Computed values

crystal, space group, system, functional, remark, result, experiment
Li2Na2Se3S, #156, -, revPBE, doubtful: the cell and its end members may not have kept one structure, formation energy referenced to the P3m1 phases of NaLiS2 and NaLiSe2 17.18 meV per atom, -
WSSe, #187, "As replacing Se, 1-in-8 replacement", PBE+D3(BJ), -, ΔE_sub 1.61 eV, -
LiFeAs, P4/nmm, "(100) surface, 3.8 Å film", PET-OMat-S (machine-learned potential), -, surface energy 0.99 J/m², -
face-centered cubic zirconium (001) surface, -, 11.2 Å thick, r²SCAN, -, surface energy 1.49 J/m², "Zr (α (hcp), P63/mmc): mean surface energy = 1.9 J/m²"
CdIn2O4 (cadmium indate), #141, "N replacing O, 1-in-16 replacement", SevenNet-0 (machine-learned potential), -, ΔE_sub 4.47 eV, -
Pt2SnHfS8, -, freestanding sheet, GGA-PBE, -, electron affinity 5.22 eV, -
HfCdAs2O8 (100) surface, #119, 6.9 Å thick, MACE-MPA-0 (machine-learned potential), -, surface energy 0.33 J/m², -
α-SnSe, Pnma, "sheet, 2 layers", rev-vdW-DF2, -, ionisation energy 4.55 eV, "SnSe (orthorhombic (GeS-type, Pnma)): ionisation energy = 4.92 eV ((100) face, XPS secondary cut-off)"